Computed values

Cu$_{2}$MoO$_{4}$ in P4/nbm by r2SCAN+U -> magnetic moment per atom 0.00 μB/atom
Si$_{39}$BC$_{39}$As in P1 by r²SCAN -> energy relative to the most stable decomposition products 38 meV per atom
ordered Ge$_{0.2}$Si$_{0.8}$C in I$\bar{4}$ by r²SCAN -> cell volume per atom 10.6 Å3/atom
CsTaSb$_{2}$ in I4/mcm by r2SCAN+rVV10 -> cell volume per atom 38.2 Å3/atom
Mg2S2Cl3 in C2 by r²SCAN -> density 2.01 g/cm^3, crystal binding energy relative to isolated atoms 3.44 eV atom⁻¹
ScSeS in P-1 by r2SCAN, of the electrons alone, at long wavelengths -> index of refraction (n) 3.087, double refraction 0.723
(112) ordered In$_{1.5}$Al$_{0.5}$F$_{3}$ surface in Immm by r²SCAN (remark: perhaps lowered by a distortion) -> surface energy 0.07 J/m²
HgIn$_{4}$Te$_{7}$ in C2 by HSE -> calculated electronic band gap 1.24 eV
Ba$_{3}$Y$_{2}$Si$_{3}$O$_{12}$ in Ia$\bar{3}$d by r²SCAN -> bulk modulus 120 GPa
Be12BC7 in R-3 by r²SCAN -> E$_{form}$ -0.05 eV atom⁻¹
BaMg$_{3}$GeN$_{4}$ in P$\bar{1}$ by an estimate of Ce³⁺'s light (r2SCAN+U ΔSCF and a learned potential's force constants, scaled to measurement) -> predicted energy of the 5d–4f luminescence of Ce³⁺ 2.24 eV
(001) Pb$_{2}$MgZn$_{7}$Sn$_{2}$O$_{8}$ surface in P1 by r2SCAN+rVV10 -> surface energy 0.42 J/m²
Sr$_{2}$CdS$_{3}$ in P2/m by r2SCAN+rVV10 -> magnetic moment per atom 0.00 μB/atom
Ti$_{3}$W$_{3}$Re$_{3}$Pd in P4/mmm by r²SCAN -> magnetic moment per atom 0.00 μB/atom
BaRuO3 in P321 by r²SCAN -> maximum local magnetic moment 0.69 μB, μ$_{0M}$ 0.00 T, energy gain of the FM state over the most stable alternative spin configuration -29 meV per magnetic atom [lab value: BaRuO3 (3C cubic perovskite, Pm-3m): saturation moment per atom 0.16 μB]
CsRbAgTeBr in Cmc2$_{1}$ by r2SCAN+rVV10 -> density 4.54 g/cm^3, energy relative to the most stable decomposition products 46 meV per atom, crystal binding energy relative to isolated atoms 2.97 eV atom⁻¹